crystal	symmetry	case	functional	result	lab value
tetragonal Ta2WSi	P4_2/nbc	-	r2SCAN	ρ 14.79 g/cm3; E_hull (compound itself excluded from the hull) 96 meV atom⁻¹; atomisation energy per atom 7.52 eV atom⁻¹; density of states at the Fermi level 0.32 per eV per atom	-
triclinic W5O12F6	P1	-	HSE06	calculated bandgap 3.97 eV	-
CsAgTe	Cmcm	-	HSE06	calculated smallest direct gap 2.88 eV; calculated band gap in the presence of spin-orbit coupling 2.47 eV	-
tetragonal CaCdO2	I4_1/amd	-	HSE06	calculated smallest direct gap 3.51 eV; calculated band gap in the presence of spin-orbit coupling 2.52 eV	Cd0.5Ca0.5O (alloy, Fm-3m): optical gap = 2.83 eV
(3-1-24)-oriented rhombohedral RbPb12MoS14 surface	R-3	-	r2SCAN+rVV10	surface energy γ 0.40 J m-2	-
orthorhombic Li2AgI3	Cmc2_1	-	r2SCAN+rVV10	ρ 4.25 g/cm3; E_hull (compound itself excluded from the hull) 9 meV atom⁻¹; atomisation energy per atom 2.79 eV atom⁻¹	-
(001)-oriented tetragonal BaHfN2 surface	P4/nmm	-	r2SCAN+rVV10	E_vac − E_VBM (semilocal DFT) 2.14 eV; EA (semi-local DFT) 0.52 eV	-
NbNi5Cu2Te2	I4/mmm	-	r2SCAN	largest atomic magnetic moment 0.36 μB; magnetization 0.00 T; spin polarization ratio at the Fermi energy (absolute value) 0.00 %; FM stabilisation energy against the most favourable competing order -8 meV per magnetic atom	-
orthorhombic Cs2AgTaTe4	Fddd	-	r2SCAN	atomic volume 42.4 Å³ per atom	-
orthorhombic LaV3O9	C222_1	-	r2SCAN	ρ 3.44 g/cm3; E_hull (compound itself excluded from the hull) 34 meV atom⁻¹; atomisation energy per atom 6.16 eV atom⁻¹	-
tetragonal CsLiTe	P4/nmm	-	r2SCAN+rVV10	E_form -1.27 eV atom⁻¹	-
orthorhombic NaAlSe2	Pna2_1	-	r2SCAN	compression modulus 29 GPa	-
(111)-oriented tetragonal ZrIrPt2 surface	P4/mmm	-	PBEsol	surface energy γ 2.37 J m-2	-
PtGaTe3Cl	P-3m1	-	r2SCAN+D4	calculated bandgap 0.00 eV	-
orthorhombic Li3NbSe4	Pna2_1	-	r2SCAN+rVV10	E_form -1.14 eV atom⁻¹	-
rhombohedral Fe3Co2Al3	R3m	-	r2SCAN	atomic volume 11.6 Å³ per atom	-
orthorhombic BaLu2O4	Pnma	-	a calculation of effective masses (r2SCAN on HSE06's structure, without spin-orbit coupling)	VB1–VB2 splitting at the VBM 0.06 eV	-
rhombohedral neodymium indate	R3c	-	r2SCAN	ρ 7.22 g/cm3; E_hull (compound itself excluded from the hull) 39 meV atom⁻¹	-
tetragonal VNi4Pt6Au3	P4/mmm	-	r2SCAN	ρ 16.95 g/cm3; E_hull (compound itself excluded from the hull) 60 meV atom⁻¹; atomisation energy per atom 4.99 eV atom⁻¹; density of states at the Fermi level 0.77 per eV per atom	-
orthorhombic InAl2Sb3	C222	-	r2SCAN+rVV10	modulus of rigidity 28 GPa; tensile modulus 72 GPa	-
(301)-oriented orthorhombic trinickel boride surface	Pnma	no spin	r2SCAN	surface energy γ 2.71 J m-2	-
(100)-oriented cubic Sc6Al2N surface	Fm-3m	-	r2SCAN	surface energy γ 1.35 J m-2	-
wurtzite beryllium telluride	P6_3mc	-	r2SCAN+rVV10	E_form -0.45 eV atom⁻¹	-
orthorhombic NaBaLaWO6	Pnnn	-	HSE06	calculated smallest direct gap 4.13 eV; calculated band gap in the presence of spin-orbit coupling 4.05 eV	-